With DFT-r2SCAN, we obtain for Cs₆F₈Pb [R3̄, No. 148] a volume of 25.2 Å³/atom.

With DFT-r2SCAN, we obtain for Ca6Ga2Sn [Immm] a volume of 31.0 Å³/atom.

With DFT-r2SCAN, we obtain for La8O5N3 [R-3m] a volume of 17.6 Å³/atom.

Calculations on ClGaO₃Sr₂ [P4/nmm, No. 129] with DFT-r2SCAN yield a volume of 15.7 Å³/atom.

With DFT-r2SCAN, we obtain for Mo₃TiV₆ [P2₁/m, No. 11] a volume of 14.3 Å³/atom.

Calculations on Cl₂CsF [P4/mmm, No. 123] with r2SCAN+rVV10 yield a volume of 29.5 Å³/atom.

Calculations on Br₆KRb₂Sc [C2/m, No. 12] with r2SCAN+rVV10 yield a volume of 35.2 Å³/atom.

Calculations on BiCl₈Ge₂Na [P1̄, No. 2] with r2SCAN+rVV10 yield a volume of 27.3 Å³/atom.

With r2SCAN+rVV10, we obtain for K3Sm2HoTe6 [C2/m] a volume of 35.5 Å³/atom.

Calculations on GaNaOSe [Pmc2₁, No. 26] with DFT-r2SCAN yield a volume of 20.0 Å³/atom.

With DFT-r2SCAN, we obtain for MnS₂ (manganese disulfide) [Fd3̄m, No. 227] a volume of 18.6 Å³/atom. In the lab, MnS2 (Pa-3) shows a volume of 18.76 Å³/atom (diffraction).

Calculations on Rb5InBr6 [C2/m] with r2SCAN+rVV10 yield a volume of 39.3 Å³/atom.

Calculations on Ni3CoSe8 [C2/m] with r2SCAN+rVV10 yield a volume of 18.1 Å³/atom.

Calculations on YPd4ZnAl2 [R-3m] with DFT-r2SCAN yield a volume of 16.6 Å³/atom.

With DFT-r2SCAN, we obtain for Ca₃Ga₈Pd₃ [Immm, No. 71] a volume of 18.6 Å³/atom.

Calculations on CaAgSeF [P4/nmm] with DFT-r2SCAN yield a volume of 18.4 Å³/atom.

Calculations on Mn₂NiSn₃ [Cmmm, No. 65] with DFT-r2SCAN yield a volume of 19.1 Å³/atom.

Calculations on CuGa2O(SeO3)3 [Pmna] with r2SCAN+U yield a volume of 13.2 Å³/atom. In experiments on CuGa2O(SeO3)3 (Pmna), the volume is 13.09 Å³/atom (173 K, diffraction).

Calculations on Ni3Pd5 [Cmmm] with DFT-r2SCAN yield a volume of 13.5 Å³/atom.

Calculations on L21 Co₂GaHf with DFT-r2SCAN yield a volume of 13.6 Å³/atom.

With r2SCAN+U, we obtain for henmilite (Ca2Cu[B(OH)4]2(OH)4) [P-1] a volume of 8.4 Å³/atom.

With DFT-r2SCAN, we obtain for Na3Ag2Sn4 [C2/m] a volume of 25.2 Å³/atom.

With r2SCAN+U, we obtain for K₃NiNp₂O₉ [P3m1, No. 156] a volume of 14.1 Å³/atom.

With DFT-r2SCAN, we obtain for ScTi₅ [P6̄2m, No. 189] a volume of 18.3 Å³/atom.

With DFT-r2SCAN, we obtain for AlCoFe₂ [Pmmm, No. 47] a volume of 11.8 Å³/atom.

Calculations on Mo2CrB2 [Immm] with DFT-r2SCAN yield a volume of 10.5 Å³/atom.

With r2SCAN+U, we obtain for Cu6RhF12 [R-3] a volume of 11.7 Å³/atom.

Calculations on BiFrLi₂ [Pmmn, No. 59] with r2SCAN+rVV10 yield a volume of 33.8 Å³/atom.

With DFT-r2SCAN, we obtain for CaSnB12 [Fm-3m] a volume of 10.3 Å³/atom.

Calculations on Cs3MnO4 [Imm2] with r2SCAN+U yield a volume of 23.4 Å³/atom.

Calculations on AlGa₃Y₂ [Cm, No. 8] with DFT-r2SCAN yield a volume of 20.3 Å³/atom.

With r2SCAN+rVV10, we obtain for C₁₀H₁₈CuN₂O₈ [P2₁/c, No. 14] a volume of 8.7 Å³/atom.